Simulation summary

Cs2Cd2SSe2 (C2/m), +2% biaxial strain in the (100) plane / LDA / lowest zone-center optical phonon frequency (negative if imaginary): 19.99 cm-1
T-NbYO4, +0.8% biaxial strain parallel to (001) / r2SCAN / cell volume per atom: 12.5 A^3/atom; vs measured: unstrained NbYO4 (C2/c): volume 12.22 Å³/atom (diffraction)
ordered PbS0.5Se0.5 (C2/m) / PET-OMAD-S (machine-learned potential) (remark: without LO-TO splitting) / maximum zone-center phonon frequency (no LO-TO splitting): 194 cm-1
PdMg2 (I4/mcm) / TPSS / calculated band gap E_g: 0.00 eV
ordered Sn0.25Si0.75O2 (P3) / MACE-MPA-0+D3(BJ) (machine-learned potential) / highest zone-center phonon frequency of the computed cell: 1185 cm-1
3R-TaSe2, strained +4.5% in shear between [1-100] and [11-20] / rVV10 (remark: without LO-TO splitting) / maximum zone-center phonon frequency (no LO-TO splitting): 237 cm-1
wurtzite BN, strained +2.25% in shear between [1-100] and [11-20] / HISS / calculated band gap E_g: 7.19 eV; vs measured: unstrained BN (h-BN, P63/mmc): band gap 5.9 eV (approximate)
Al2S3 (C2/m), -1% biaxial strain parallel to (001) / DD-RSH-CAM / calculated band gap E_g: 4.11 eV; vs measured: unstrained Al2S3 (α, P61): band gap 4.1 eV (300 K)
Ga3Al2AsSb4 (Imm2) / r2SCAN-L / effective mass of electrons: 0.05 mₑ
ZnNb4C2P (P-6m2) / optB86b-vdW / mean density of states in a window of roughly ±0.2 eV centred on E_F: 0.318 states/eV per atom
Ag3As11 (Cm), +2% biaxial strain parallel to (001) / r2SCAN / lowest zone-center optical phonon frequency (negative if imaginary): 36.17 cm-1
ZnMo3 (Pm-3n) / PET-OMat-S (machine-learned potential) / cell volume per atom: 15.2 A^3/atom
Cs2PbZn2S4 (C2/m) / PBEsol / compression modulus: 31 GPa
InAl3O6 (Cm) / PBEsol / total (electronic + ionic) dielectric constant: 9.7
ordered In0.4Al0.6P0.8As0.2 (R3m) / PBEsol / cell volume per atom: 22.8 A^3/atom
Ir3Ga (Cmmm) / PET-MAD-S 1.6 (machine-learned potential) / E_f: -0.13 eV atom⁻¹